Ir2Zn2B (Cmcm): calculated and measured properties

Volume: calculated: r²SCAN 12.65 Å³/atom | experiment: 12.73 Å³/atom (diffraction)